DFT results

cubic perovskite SrCrO3 (Pm-3m) by r²SCAN (remark: doubtful) → density of electronic states g(E) within roughly 0.4 eV on either side of the Fermi level 0.566 states/eV per atom
alpha-NaS (No. 189) by GGA-PBE → formation enthalpy -0.84 eV per atom [measured: formation enthalpy -397.06 kJ/mol for Na2S2, or -1.0288 eV/atom (β, single crystal, 298.15 K)]
TiBr4 (No. 15) by DFT-LDA → mean atomic volume 26.9 A^3/atom [measured: TiBr4 (Pa-3): volume 35.67 Å³/atom (diffraction)]
Sn4Ge7Si (No. 156), neutral Sn vacancy defect (site 2 of 4), 36-atom cell, from the pure elements by r²SCAN → defect formation energy 2.35 eV
CuInSSe (No. 156) by MS2 → density of electronic states g(E) within roughly 0.2 eV on either side of the Fermi level 0.154 states/eV per atom, average Fermi velocity 2.745 10⁵ m/s
LiOH (No. 129) by DFT-LDA → formation enthalpy -1.80 eV per atom [measured: formation enthalpy -484.93 kJ/mol (298.15 K)]
ω-Ti, (0001) surface, 10.3 Å film by GGA-PBE (remark: doubtful: it includes the strain energy of another functional's geometry) → surface formation energy 2.51 J/m^2 [measured: Ti (P63/mmc): mean surface energy 1.7 J/m²]
PNbS4 (I-4), Mo substituting for Nb, 1 in 8 by GGA-PBEsol → substitutional energy 1.20 eV
alpha-quartz SiO2 (No. 154) by BKS (force field) → mean atomic volume 12.7 A^3/atom [measured: volume 12.56 Å³/atom (diffraction)]
atokite (Pd3Sn), (111) surface, 9.2 Å film by r²SCAN → E_vac − EF 4.74 eV
SnSi4C5 (No. 8), neutral C vacancy defect (site 4 of 5), 30-atom cell by DFT-LDA (remark: doubtful: the moment doesn't fit the electron count, so bands are partly filled on this k-mesh) → total spin moment ms of the cell 1.134 μB, maximum site-projected spin moment 0.403 μB
SnSi2CGe2 (No. 8) by PBEsol+D3(BJ) (remark: doubtful: it includes the strain energy of another functional's geometry) → formation enthalpy 0.27 eV per atom